Computed values

According to a model fitted to full electron-phonon transport (PBEsol, on bands fitted to HSE06's), zincblende GaAs (space group F4̄3m, cubic) has an n-type PF_max (averaged over directions, model fitted to full electron-phonon matrix elements) of 29 μW/(cm K²).

According to the Boltzmann equation for a metal (on r²SCAN's electron-phonon coupling, with PBEsol's spin-orbit correction), copper niobium telluride (CuNbTe₂) (space group P2₁/m, monoclinic) has an electron mean free path λ at 300 K (r2SCAN, with any SOC correction) of 3.8 nm, a r2SCAN electron-phonon resistivity at 300 K, SOC-corrected where applicable of 128.25 uOhm cm, a line resistivity at 8 nm linewidth and 300 K (square cross-section, r2SCAN with any spin-orbit coupling correction) of 178.4 uOhm cm, a Drude momentum relaxation time of electrons at 300 K in r2SCAN, with any spin-orbit coupling correction included of 10.8 fs, a ratio of the resistivity along the least conductive direction to that along the most conductive of 2.98 and a lowest principal resistivity ρ_min at 300 K (phonon scattering only) of 83.28 uOhm cm.

According to PBEsol, with HSE06's band energies, stannite CuZn₂GaSe₄ has a τ_m (holes) of 41 fs, a mobility of holes in the c direction for tetragonal, trigonal or hexagonal symmetry of 120 cm²/(V s), a hole mobility along the highest-mobility axis (full matrix elements) of 120 cm²/(V s), a magnitude of the Seebeck coefficient at a hole concentration of 10¹⁸ cm⁻³ in that model of 450 μV K⁻¹, a density of states effective mass m*_d of holes from HSE06 bands of 0.76 m0 and an ab-plane electron mobility μ_e for tetragonal, trigonal or hexagonal symmetry of 1300 cm²/(V s).

According to DFT-r2SCAN, the Co-Ir compound CoIr₂ (space group Immm, orthorhombic) has a volume of 13.2 Å³ per atom.

In experiments on ZrO2 (P21/c), the volume is 11.88 Å³/atom (diffraction). At the DFT-r2SCAN level, m-ZrO₂ shows a volume of 11.8 Å³ per atom.

According to r²SCAN with the gap of HSE06, with independent particles, BaCaZr2O6 (space group Imm2) has a 365 nm k value of the film of 0.00 and a film n at 365 nm of 2.13.

At the DFT-HSE06 level, stannite CuZn2InS4 (space group I-42m) (temperature: 300) shows a c-axis κ_l at T = 300 K obtained by solving the BTE at the HSE06 level of 13.63 W/m-K.

At the r²SCAN, from the optical spectrum level, strontium iridium silicide (SrIrSi₃) (space group I4mm, tetragonal) shows an intraband plasma frequency of 4.33 eV.

At the r²SCAN+rVV10 level, the (101) surface of barium thorium telluride (Ba₃ThTe₇) (space group Imm2, orthorhombic) shows a specific surface energy of 0.48 J m-2.

At the r²SCAN+rVV10 level, the (100) surface of Sn₃Te₂Se (space group Pnma, orthorhombic) shows a specific surface energy of 0.25 J m-2.

At the DFT-r2SCAN level, the (221̄) surface of Cd₃Te₂S (space group Cc, monoclinic) shows a specific surface energy of 0.40 J m-2.

At the Boltzmann equation in the hybrid HSE06, with O's mass set to 51 level, VO (space group Pmmn) (temperature: 300, mass of: O, mass: 51.0) (remark: without scattering by spins) shows a κ_L along b at 300 K (BTE, HSE06, one element's mass modified) of 59.17 W/m-K and a HSE06 phonon thermal conductivity in the c direction at 300 K from the Boltzmann transport equation with the mass of one atomic species changed of 54.58 W/m-K.

At the DFT-r2SCAN level, Sc2Rh3Ge5 (space group C2/c) shows a net magnetic moment μ of 0.00 Bohr magnetons per atom.

According to DFT-r2SCAN, Ti₄GeC₃ (space group P6₃/mmc, hexagonal) has a bulk elastic modulus of 201 GPa.

According to AMSET without the carriers' screening of phonons (r²SCAN's bands fitted to HSE06's, with spin-orbit coupling), yttrium scandium nitride (Y₂ScN₃) (space group P3̄m1, trigonal) has an n-type carrier mobility at 900 K computed with AMSET of 39 cm²/(V s), a maximum n-type power factor at 900 K (AMSET) of 21.5 μW/(cm K²), an AMSET thermopower at n = 10¹⁹ cm⁻³ and T = 900 K of -362 μV K⁻¹, a zT_max (n-type, 900 K, assumed κ_lat) of 0.95, a μ_e (AMSET, 900 K, second-best axis) of 39 cm²/(V s) and an electron POP scattering rate at 900 K (undoped crystal) of 163.8 per ps.

At the DFT-r2SCAN level, the Mg-Ir-Zn compound MgIrZn₂ (space group Cmcm, orthorhombic) shows a net magnetic moment μ of 0.00 Bohr magnetons per atom.